| crystal | space group | system | theory | remark | result | experimental value |
|---|---|---|---|---|---|---|
| As2 H1 Na5 | P4mm, no. 99 | gap: own, wavelength: 589, thickness: 500 | PBEsol with independent particles and PBEsol's gap, where absorption reaches 1 per μm | - | E(α = 1 μm⁻¹) 0.38 eV | - |
| GaGeTe | R-3m | - | r2SCAN+rVV10 | without LO-TO splitting | highest Γ-point phonon frequency 296 cm-1 | highest zone-centre phonon 296 cm⁻¹ (alpha, trigonal layered, 300 K, Raman scattering) |
| Ca1 In1 | Pm-3m, no. 221 | - | r²SCAN | - | luminous transmittance in daylight (10 nm film) 39 %; reflectance difference between polarizations at 633 nm 0 points | - |
| RaTiN2 | P4/nmm | - | r²SCAN | - | formation enthalpy -1.4 eV/atom | - |